DFT results

Calculations on Ba2O3Sr (#71) with HSE yield a calculated electronic band gap of 3.5 eV. Calculations on MgPSe3 (#148) with PET-OMat-S+D3(BJ) (machine-learned potential) yield a volume of 23 Å³/atom. In experiments on it, the volume is 23.91 Å³/atom (diffraction). With r²SCAN, we obtain for Pd substituting for Au (next to 10 Au and 2 Cr) in CrAu8 (I4/mmm) (1 in 24) (remark: doubtful) a net spin magnetic moment per cell of 13.78 Bohr magnetons. Calculations on a Te_Sb center (site 4 of 5) in Al6AsSb5 (#8) (1 in 30) with r²SCAN+D4 yield a calculated max. energy gap near E_F of 1.282 eV and a calculated energy gap between occupied and unoccupied states of 0.000 eV. Calculations on the (11-20) surface of Br6GeTlY (#149) (14.4 Å film) with r²SCAN+SOC (remark: doubtful: it includes the strain energy of another functional's geometry) yield a surface energy per unit area of 0.2 J/m^2. Calculations on the (111) surface of CaTl3 (#221) (11.0 Å film) with GGA-PBEsol yield a work function Φ of 3.6 eV. With PET-OMAD-S (machine-learned potential), we obtain for Pb3Sn2SeTe4 (I4/mmm) a bulk modulus K of 41 GPa. Calculations on the (110) surface of NiTeO4 (Imma) (6.4 Å film) with GGA-PBEsol (remark: not the ground state) yield an E_vac − E_CBM of 5.6 eV.